Computed values

According to PBE+D3, monoclinic BeBrCl (space group C2/m, monoclinic) (remark: without LO-TO splitting) has an ω_max(Γ) of 642 cm-1.

According to DFT (PBEsol), rhombohedral CdPbS2 (space group R-3m, rhombohedral) (remark: without LO-TO splitting) has an ω_max(Γ) of 251 cm-1.

According to r²SCAN+rVV10, rhombohedral MgO6Si2Zn (space group R-3, rhombohedral) (remark: without LO-TO splitting) has an ω_max(Γ) of 1095 cm-1.

At the r2SCAN meta-GGA level, rhombohedral scandium carbodiimide (Sc2(CN2)3) (space group R-3c, rhombohedral) (remark: without LO-TO splitting) shows an ω_max(Γ) of 2279 cm-1.

At the r2SCAN meta-GGA level, NaAsS2 (space group C2/c) (remark: without LO-TO splitting) shows an ω_max(Γ) of 372 cm-1.

At the r²SCAN+rVV10 level, triclinic As3GeRhSi2 (space group P1, triclinic) (remark: without LO-TO splitting) shows an ω_max(Γ) of 430 cm-1.

According to r2SCAN meta-GGA, K3InF6 (space group R-3) (remark: without LO-TO splitting) has an ω_max(Γ) of 492 cm-1.

According to r2SCAN meta-GGA, monoclinic Cd3CsKO4 (space group Cm, monoclinic) (remark: without LO-TO splitting) has an ω_max(Γ) of 545 cm-1.

At the r2SCAN meta-GGA level, monoclinic sodium tetratungstate (Na2W4O13) (space group C2, monoclinic) (remark: without LO-TO splitting) shows an ω_max(Γ) of 969 cm-1.

According to r2SCAN meta-GGA, tetragonal Cl2KO2Ta (space group P4/mmm, tetragonal) (remark: without LO-TO splitting) has an ω_max(Γ) of 492 cm-1.

According to r²SCAN+rVV10, KNaP2O6 (space group P1) (remark: without LO-TO splitting) has an ω_max(Γ) of 1283 cm-1.

According to r²SCAN+rVV10, orthorhombic sodium fluoborate (remark: without LO-TO splitting) has an ω_max(Γ) of 1109 cm-1.

According to r²SCAN+D4, monoclinic ClNbO4 (space group P21, monoclinic) (remark: without LO-TO splitting) has an ω_max(Γ) of 933 cm-1.

According to r2SCAN meta-GGA, monoclinic BaO10Si3Y2 (space group P21/m, monoclinic) (remark: without LO-TO splitting) has an ω_max(Γ) of 1064 cm-1.

According to r²SCAN+rVV10, Sb2S3 (space group Pnma) (remark: without LO-TO splitting) has an ω_max(Γ) of 350 cm-1.

According to r²SCAN+rVV10, 2H-molybdenum(IV) sulfide (remark: without LO-TO splitting) has an ω_max(Γ) of 475 cm-1. In the lab, it shows a highest zone-centre phonon of 470 cm⁻¹ (300 K, infrared reflectivity).

At the r2SCAN meta-GGA level, monoclinic cesium ditungstate (Cs2W2O7) (space group P21/c, monoclinic) (remark: without LO-TO splitting) shows an ω_max(Γ) of 963 cm-1.

At the r²SCAN+rVV10 level, tetragonal gamma-lithium metaaluminate (remark: without LO-TO splitting) shows an ω_max(Γ) of 849 cm-1.

At the r2SCAN meta-GGA level, hexagonal LiO4RbW (space group P63, hexagonal) (remark: without LO-TO splitting) shows an ω_max(Γ) of 963 cm-1.

According to r2SCAN meta-GGA, AgBiO2 (space group R-3m) (remark: without LO-TO splitting) has an ω_max(Γ) of 550 cm-1.

At the r²SCAN+rVV10 level, monoclinic zirconium nitride iodide (ZrNI) (space group P21/c, monoclinic) (remark: without LO-TO splitting) shows an ω_max(Γ) of 648 cm-1.

According to r²SCAN+rVV10, monoclinic BiCl2F2Rb (space group P21/m, monoclinic) (remark: without LO-TO splitting) has an ω_max(Γ) of 487 cm-1.

At the r2SCAN meta-GGA level, tetragonal AgCl4Cs5 (space group P4/mmm, tetragonal) (remark: without LO-TO splitting) shows an ω_max(Γ) of 151 cm-1.

According to r2SCAN meta-GGA, rhombohedral BeF6Hf (space group R-3, rhombohedral) (remark: without LO-TO splitting) has an ω_max(Γ) of 680 cm-1.

According to r2SCAN meta-GGA, tetragonal AgLuS2 (space group I41md, tetragonal) (remark: without LO-TO splitting) has an ω_max(Γ) of 296 cm-1.

At the r2SCAN meta-GGA level, cubic Br6Cs2CuY (space group Fm-3m, cubic) (remark: without LO-TO splitting) shows an ω_max(Γ) of 188 cm-1.

According to r²SCAN+D4, orthorhombic ILuS (space group Pmmn, orthorhombic) (remark: without LO-TO splitting) has an ω_max(Γ) of 328 cm-1.

According to r2SCAN meta-GGA, LiBe2AlS4 (space group I-42m) (remark: without LO-TO splitting) has an ω_max(Γ) of 570 cm-1.

At the r2SCAN meta-GGA level, orthorhombic lithium digermanate (Li2Ge2O5) (space group Ccc2, orthorhombic) (remark: without LO-TO splitting) shows an ω_max(Γ) of 984 cm-1.

According to r²SCAN+rVV10, tetragonal Ag2I4Sr (space group I422, tetragonal) (remark: without LO-TO splitting) has an ω_max(Γ) of 142 cm-1.

At the r2SCAN meta-GGA level, monoclinic BiCaClO2 (space group P21/m, monoclinic) (remark: without LO-TO splitting) shows an ω_max(Γ) of 593 cm-1.

At the r²SCAN+rVV10 level, monoclinic B2Ba3C4N4 (space group C2/m, monoclinic) (remark: without LO-TO splitting) shows an ω_max(Γ) of 1959 cm-1.